With DFT (PBEsol), we obtain for TaVMoP3 in P-6 a resistivity ρ at 300 K of 20.1 μΩ cm.
Calculations on fcc Ca in Fm-3m (+1% equibiaxial strain in (111)) with DFT (PBEsol) yield a resistivity ρ at 300 K of 9.2 μΩ cm. In the lab, unstrained Ca (Fm-3m) shows a resistivity of 3.36 μΩ cm (polycrystal, 293 K, handbook value).